Formula  Symmetry  System  Functional  Remark  Result  measured
ordered Ga0.5Al0.5As  Cm  -  r²SCAN  -  static permittivity 12  -
BaCu2TiTe3Se  P1  -  r²SCAN  doubtful  mean electron mass 1.13 m_e  -
Mg3Zn2O5  I4/mmm  at 12 GPa  evGW0@r²SCAN  -  calculated smallest direct gap 6.389 eV  -
Ba2IrCu  R3m  external pressure of 0.5 GPa  r²SCAN  -  lattice constant a 4.372 Å; lattice constant c 25.03 Å; density 6.378 g/cm³; mean distance to the nearest neighbour 2.878 Å; shortest distance from Ba to its first shell of neighbours 3.232 Å; longest distance from Ba to its first shell of neighbours 3.234 Å  -
HfScZnGa  F-43m  -  MS-B86bl  -  volume 18 Å³/atom  -
CaZn4SeTe4  Imm2  -  TASK  -  mean electron mass 0.21 m_e  -
AlVGe  P4/nmm  -  SevenNet-l3i5 (machine-learned potential)  -  bulk modulus 142 GPa  -
NiAgGaAl  F-43m  -  SevenNet-l3i5 (machine-learned potential)  -  energy of formation -0.2 eV/atom  -
Sc6Si2GeSe3  C2/m  -  r²SCAN  -  density 4.243 g/cm³; mean distance to the nearest neighbour 2.719 Å; lattice constant a 6.680 Å; lattice constant b 11.56 Å; lattice constant c 6.813 Å; β of the conventional cell 109.1 °  -
LaZn2GaGe  Imm2  -  GGA-PBEsol  -  phonon-limited resistivity at 300 K 33 μΩ cm  -
BaBiSbO6  P312  -  r²SCAN  -  energy of formation -1.8 eV/atom  -
CoSi  C2/m  same cell size and shape as PtSi  r²SCAN  -  calculated band gap 0.0 eV  -
GeO  Imm2  at 1 GPa  rVV10  -  volume 18 Å³/atom  -
Ta  Im-3m  +1.2% uniaxial strain along [111]  HISS+SOC  -  volume 18 Å³/atom  unstrained Ta (Im-3m): volume = 18.01 Å³/atom (diffraction)
BiSbIn2O6  Pmn21  +2% uniaxial strain parallel to [001]  GGA-PBEsol  -  calculated band gap 1.9 eV  -
ScPtCu2  P4/mmm  external pressure of 10 GPa  GGA-PBEsol  -  density of states within about 0.2 eV of the Fermi level 0.630 states/eV per atom; mean Fermi velocity 4.000 10⁵ m/s  -
W3TaRh2  Fmm2  -  GGA-PBEsol  -  volume 16 Å³/atom  -
TiCoCuSn  F-43m  -  GGA-PBEsol  doubtful: the gap is so narrow that the bands may be crossed or inverted  calculated smallest direct gap 0.879 eV  -
ScCo2In  Cmmm  -  OFR2  -  density of states within about 0.4 eV of the Fermi level 0.500 states/eV per atom  -
MoSi2-type Ti2Pd  I4/mmm  -2.25% uniaxial strain along [100]  PBEsol+SOC  -  calculated band gap 0.0 eV  -
ordered Mo0.5W0.5S3  C2/m  -  HSE  -  density of states within about 0.4 eV of the Fermi level 0.451 states/eV per atom; shear modulus (Hill average) 56.80 GPa; Young's modulus (Hill average) 140.1 GPa; highest zone-centre vibration of the computed cell 487.2 cm⁻¹; Poisson's ratio (Hill average) 0.233; longitudinal speed of sound in a polycrystal 5.622 km/s  -
Co2Ag3  R-3m  -  HSE  doubtful: it relaxed to a cell whose proportions differ from the given one's by over 8%  density of states within about 0.2 eV of the Fermi level 0.273 states/eV per atom; spin polarisation near the Fermi level -14.07 %; largest spin moment on one atom 1.984 μB  -
Sr2Al4Te5Se3  P1  -  r²SCAN  -  energy of formation -1.2 eV/atom  -
NbTiGe  I4/mmm  same cell size and shape as HfTiGe  GGA-PBEsol  -  calculated band gap 0.0 eV  -
ordered Cd0.2Hg0.8Te  Imm2  -  GGA-PBEsol  -  energy of formation -0.2 eV/atom  -
MgScZr2N  P4/mmm  -  HSE  -  energy of formation -0.8 eV/atom  -
KH  R3m  -  GGA-PBEsol  -  lowest optical phonon at the zone centre (negative if imaginary) 72.13 cm⁻¹; mean electronic relative permittivity 2.856; long-wavelength refractive index (mean over directions) 1.690; birefringence (extraordinary less ordinary index) 0.003  KH (cubic, Fm-3m): refractive index = 1.453 (at 589 nm)
Hf2MoAu  P4/mmm  -  GGA-PBEsol  -  bulk modulus 165 GPa  -
Sc2GaN3  Pmmm  -  LDA  -  volume 10 Å³/atom  -
MgCd4Te2Se3  P1  -  PET-OMat-S (machine-learned potential)  -  lowest optical phonon at the zone centre (negative if imaginary) 43.53 cm⁻¹  -
YFe2GeSi  I4mm  +1.5% biaxial strain parallel to (001), zero out-of-plane strain  r²SCAN+SOC  doubtful: the cells may be in different spin or electronic states, so their differences needn't come from the stated change  largest spin moment on one atom 1.965 μB; largest orbital moment on one atom, in size 0.046 μB  -
La2FeAlO6  I4/m  under biaxial strain of +3% in the (001) plane  HSE  not the ground state; doubtful: two programs disagree under PBEsol  calculated band gap 3.4 eV  -